Relaxed structures from a DFT study of Mo on Al's site in AlSb (F-43m)

They can include metastable forms and reference structures, such as a clean host or a free molecule. Learned potentials proposed many of the starting structures, and made any amorphous part.

A periodic cell (Al26MoSb27, charge -3), relaxed in DD-RSH-CAM:
54
Lattice="9.2372 0 -9.2372 0 9.2372 -9.2372 9.2372 9.2372 0" pbc="T T T"
Al 12.243 12.236 -18.39
Al 15.467 15.468 -18.336
Sb 10.559 10.576 -17.161
Sb 17.098 17.13 -17.077
Sb 13.857 13.835 -16.952
Al 12.255 9.364 -15.464
Al 9.329 12.238 -15.476
Al 18.416 15.465 -15.46
Al 15.444 18.429 -15.464
Al 15.393 12.323 -15.358
Al 12.338 15.374 -15.377
Sb 10.796 7.718 -13.876
Sb 7.704 10.791 -13.875
Sb 10.762 13.837 -13.857
Sb 13.863 16.955 -13.851
Sb 13.906 10.726 -13.809
Sb 16.971 13.86 -13.837
Al 6.164 6.156 -12.316
Al 12.348 6.21 -12.279
Al 9.257 9.254 -12.326
Al 6.194 12.341 -12.288
Al 12.357 12.323 -12.323
Al 12.251 18.43 -12.269
Al 15.559 9.387 -12.163
Al 18.425 12.245 -12.224
Al 9.382 15.474 -12.246
Sb 10.802 4.618 -10.767
Sb 7.715 7.71 -10.765
Sb 4.608 10.79 -10.777
Sb 10.803 10.79 -10.754
Sb 7.72 13.925 -10.759
Sb 13.938 7.729 -10.746
Sb 13.878 13.861 -10.747
Sb 10.636 17.139 -10.607
Sb 17.251 10.616 -10.461
Al 15.488 12.246 -9.291
Al 12.255 15.466 -9.3
Al 9.264 6.158 -9.216
Al 6.157 9.255 -9.222
Al 12.389 9.252 -9.212
Al 9.253 12.363 -9.227
Sb 7.713 4.617 -7.679
Sb 4.606 7.718 -7.686
Sb 10.808 7.725 -7.673
Sb 7.727 10.791 -7.675
Sb 13.886 10.831 -7.67
Sb 10.794 13.897 -7.684
Al 3.109 3.135 -6.133
Al 6.202 6.21 -6.133
Al 9.271 9.254 -6.092
Sb 4.66 4.667 -4.583
Sb 10.81 10.833 -4.591
Sb 7.737 7.73 -4.547
Mo 7.715 7.722 -1.529

A periodic cell (Al26MoSb27, net moment 3 μB), relaxed in HSE06:
54
Lattice="9.2372 0 -9.2372 0 9.2372 -9.2372 9.2372 9.2372 0" pbc="T T T"
Al 12.31 12.29 -18.446
Sb 13.856 13.863 -16.942
Sb 16.94 16.958 -16.932
Sb 10.854 10.724 -16.842
Al 9.252 6.176 -15.384
Al 9.259 12.294 -15.392
Sb 13.846 10.807 -13.865
Sb 10.77 13.863 -13.858
Sb 16.932 13.867 -13.863
Sb 13.854 16.939 -13.86
Sb 10.788 7.69 -13.826
Sb 7.707 10.786 -13.838
Al 6.158 6.161 -12.314
Al 9.24 9.233 -12.303
Al 6.167 12.326 -12.302
Al 12.306 12.324 -12.313
Sb 16.826 10.732 -10.889
Sb 10.765 4.579 -10.763
Sb 7.698 7.694 -10.771
Sb 13.843 7.692 -10.781
Sb 4.622 10.786 -10.769
Sb 10.777 10.783 -10.768
Sb 7.705 13.874 -10.77
Sb 13.849 13.867 -10.775
Sb 10.768 16.951 -10.782
Mo 9.218 0.095 -9.259
Al 15.392 12.301 -9.258
Al 9.239 6.145 -9.24
Al 3.077 6.177 -9.227
Al 15.397 6.174 -9.238
Al 6.16 9.236 -9.236
Al 12.319 9.237 -9.236
Al 9.24 12.327 -9.233
Sb 7.714 4.584 -7.712
Sb 4.635 7.693 -7.691
Sb 10.775 7.697 -7.704
Sb 7.699 10.784 -7.703
Sb 13.852 10.788 -7.698
Sb 10.778 13.873 -7.693
Al 3.082 3.092 -6.158
Al 6.174 6.129 -6.176
Al 12.312 6.154 -6.164
Al 9.239 9.24 -6.168
Al 6.16 12.324 -6.167
Al 6.159 0.033 -6.147
Al 3.128 9.21 -6.102
Sb 4.626 4.619 -4.612
Sb 7.693 7.694 -4.645
Sb 10.774 10.789 -4.629
Al 6.089 9.205 -3.155
Al 3.082 0.03 -3.085
Al 3.071 6.126 -3.056
Al 9.23 6.17 -3.091
Al 9.218 12.303 -3.088

A periodic cell (Al26MoSb27, net moment 3 μB), relaxed in DD-RSH-CAM:
54
Lattice="9.2372 0 -9.2372 0 9.2372 -9.2372 9.2372 9.2372 0" pbc="T T T"
Al 12.307 12.284 -18.443
Sb 13.855 13.862 -16.943
Sb 16.94 16.957 -16.926
Sb 10.855 10.716 -16.839
Al 9.255 6.176 -15.382
Al 9.262 12.29 -15.394
Sb 13.843 10.811 -13.867
Sb 10.768 13.863 -13.858
Sb 16.932 13.869 -13.864
Sb 13.853 16.939 -13.86
Sb 10.791 7.69 -13.822
Sb 7.708 10.788 -13.836
Al 6.157 6.161 -12.314
Al 9.241 9.232 -12.303
Al 6.168 12.328 -12.3
Al 12.305 12.325 -12.313
Sb 16.813 10.735 -10.902
Sb 10.764 4.577 -10.761
Sb 7.698 7.694 -10.771
Sb 13.845 7.692 -10.78
Sb 4.622 10.788 -10.769
Sb 10.777 10.783 -10.767
Sb 7.707 13.876 -10.768
Sb 13.847 13.869 -10.775
Sb 10.771 16.951 -10.783
Mo 9.21 0.1 -9.265
Al 15.392 12.301 -9.261
Al 9.239 6.145 -9.24
Al 3.077 6.178 -9.226
Al 15.398 6.175 -9.236
Al 6.159 9.235 -9.236
Al 12.32 9.237 -9.235
Al 9.241 12.326 -9.232
Sb 7.716 4.581 -7.714
Sb 4.637 7.693 -7.689
Sb 10.776 7.697 -7.704
Sb 7.699 10.784 -7.703
Sb 13.854 10.789 -7.698
Sb 10.779 13.872 -7.693
Al 3.084 3.091 -6.158
Al 6.177 6.127 -6.177
Al 12.311 6.153 -6.164
Al 9.239 9.24 -6.168
Al 6.159 12.325 -6.168
Al 6.159 0.035 -6.145
Al 3.131 9.209 -6.099
Sb 4.628 4.62 -4.612
Sb 7.694 7.695 -4.646
Sb 10.774 10.789 -4.63
Al 6.082 9.204 -3.163
Al 3.082 0.031 -3.085
Al 3.073 6.123 -3.052
Al 9.232 6.171 -3.091
Al 9.216 12.303 -3.089
